We ran DFT-PBE on RbBiO2 in C2/c and found that its minimum interatomic distance is 2.106 Å. We ran DFT-PBEsol on 2H-zinc sulfide(10-10) (10.0 Å slab) and found that its computed smallest direct gap is 2.144 eV. Experiment gives bulk ZnS (2H, P63mc) a band gap of 3.91 eV (2 K, gap at Gamma). When tetragonal LaNi₂Ge₂ in #139 is calculated with PW91 (remark: doubtful: it includes the strain energy of another functional's geometry), the E_form is -0.62 eV per atom. When neutral V_Ni in tetragonal Fe₂Ni in #139 (-0.5% biaxial strain in the (001) plane, 27-atom supercell) is calculated with r2SCAN+rVV10, the near-Fermi-level density of states (DOS, window half-width ≈ 0.4 eV) is 0.609 states/eV per atom, the spin polarization near the Fermi level is -53.05 %, the net magnetic moment of the simulation cell (spin only) is 53.2 μ_B and the maximum site-projected spin moment is 2.721 μ_B. We ran DFT-PBEsol on Br_S (site 2 of 3) in trigonal HfSnS₃Se in #156 (1 in every 12 substituted) (remark: doubtful: it includes the strain energy of another functional's geometry) and found that its substitutional energy is 0.14 eV. We ran DFT-PBE on cubic Ca₃CdF₈ in #221 and found that its maximum zone-centre phonon frequency ω_max of the modelled cell is 379.5 1/cm and its formation energy referenced to the Fm-3m phases of CaF₂ and CdF₂ is 1.139 meV atom⁻¹. When tetragonal Ti₂ZrCN₂(110) in #107 (8.7 Å slab) is calculated with DFT-r2SCAN, the mean nearest-neighbor separation is 2.079 Å, the z_max − z_min of the slab's atomic positions is 6.701 Å and the minimum interatomic distance is 1.973 Å. We ran vdW-DF2 on neutral V_C in NaCl-type hafnium carbide (32-site supercell, μ_C at the C-rich limit) (remark: doubtful: it includes the strain energy of another functional's geometry) and found that its formation energy is 1.68 eV. When tetragonal zirconia is calculated with DFT-r2SCAN, the volume per atom is 11.3 Å³/atom. Measurements on ZrO2 (P42/nmc) find a volume of 11.13 Å³/atom (diffraction). When chalcopyrite cadmium germanium phosphide is calculated with HSE06@PBE, the computed smallest direct gap is 1.608 eV. Experimentally, it has a band gap of 1.72 eV (chalcopyrite). We ran DFT-PBEsol on neutral Pb_Sn in tetragonal Pb₂SnTiO₆ in #99 (40 atoms per supercell) and found that its average outward movement of the atoms coordinating the defect site is 0.064 Å and its maximum host-atom displacement is 0.099 Å. When the (100) surface of Cd2ZnS2Se in I-4m2 (8.1 Å film) is calculated with TPSS, the E_vac − E_CBM is 3.98 eV. When the (001) surface plane of stishovite (silica) (9.4 Å slab) is calculated with DFT-PBEsol, the mean nearest-neighbor separation is 1.720 Å, the z_max − z_min of the slab's atomic positions is 8.298 Å and the minimum interatomic distance is 1.665 Å. We ran MACE-MPA-0 (machine-learned potential) on trigonal ScCuS₂(11-20) in #156 (7.4 Å slab) and found that its surface energy γ is 0.58 J/m2. We ran DFT-PBE on the (0001) surface of hcp Al in P63/mmc (11.7 Å film) and found that its mean nearest-neighbor separation is 2.855 Å, its z_max − z_min of the slab's atomic positions is 9.545 Å and its minimum interatomic distance is 2.855 Å. When hexagonal TiMoN₂ in #187 is calculated with PET-MAD-S 1.6 (machine-learned potential), the K0 is 237 GPa. We ran DFT-r2SCAN on the (10-10) surface of PtCu5 in P-3m1 (6.8 Å film) (remark: doubtful: it includes the strain energy of another functional's geometry) and found that its surface energy γ is 1.73 J/m2. When a nanosheet of hexagonal hafnium disulfide in #194 (4-layer slab) is calculated with PBE+D3(BJ), the mean nearest-neighbor separation is 2.556 Å, the vertical distance between the top and bottom atoms is 21.37 Å and the average spacing between adjacent layers is 6.080 Å. When I substituting for S in Janus PtSSe in P3m1 (1 in 9) is calculated with PET-OMAD-S (machine-learned potential) (remark: doubtful: it includes the strain energy of another functional's geometry), the substitutional energy is 0.90 eV. When trigonal Si₅C₃Ge₂ in #156 is calculated with DFT-PBE, the lattice parameter a is 3.283 Å and the length of lattice vector c is 14.87 Å. We ran DFT-PBEsol on orthorhombic Pb₃SSe₂ in #71 and found that its E_form is -0.54 eV per atom. When Cl substituting for O (site 2 of 4) in YBa2Cu3O7 in Pmmm (7.14% Cl) is calculated with DFT-PBE (remark: doubtful), the near-Fermi-level density of states (DOS, window half-width ≈ 0.4 eV) is 0.299 states/eV per atom. When cubic FeMn in #221 is calculated with DFT-PBEsol (remark: doubtful: the cells may differ in a second way, such as a distortion that only some of them made, so their differences needn't come from the stated change), the near-Fermi-level density of states (DOS, window half-width ≈ 0.2 eV) is 1.095 states/eV per atom. We ran SevenNet-0 (machine-learned potential) on monoclinic TaV(100) in #11 (8.3 Å slab) and found that its surface energy γ is 2.99 J/m2. We ran DFT-PBEsol on La substituting for Zr in Mg2ZrO4 in Imma (1 in 4) and found that its lattice parameter a is 6.122 Å, its cell parameter along the b axis is 6.474 Å, its length of lattice vector c is 8.629 Å, its average of the 6 shortest interatomic distances from the doping site is 2.304 Å and its ΔV/V (per-atom volumes) is 3.642 %. We ran DFT (LDA) on orthorhombic GaScAlBN₄ in #39 (remark: doubtful: it includes the strain energy of another functional's geometry) and found that its formation energy referenced to the Aem2 phases of GaAl₂BN₄ and GaSc₂BN₄ is 51.53 meV atom⁻¹. When antifluorite potassium oxide(110) (6.7 Å slab) is calculated with r2SCAN+D3(BJ)-ATM, the computed E_gap is 1.32 eV. When rhombohedral ZrTiNO in #160 is calculated with LAK, the near-Fermi-level density of states (DOS, window half-width ≈ 0.4 eV) is 0.396 states/eV per atom. We ran DFT-r2SCAN on the (11-20) surface of Ga2AlP2As in P3m1 (7.9 Å film) and found that its surface energy γ is 0.86 J/m2. When alpha-ZrNI in Pmmn is calculated with DFT (LDA), the harmonic average of the effective mass of holes over crystal directions is 0.345 m_0. We ran DFT-r2SCAN on La substituting for Pa in Pa in Fm-3m (1 in 27) and found that its near-Fermi-level density of states (DOS, window half-width ≈ 0.4 eV) is 1.688 states/eV per atom. When neutral V_Zr in rock-salt zirconium carbide in #225 (54-site supercell, μ_Zr at the Zr-rich limit) is calculated with DFT-PBEsol, the formation energy is 9.66 eV.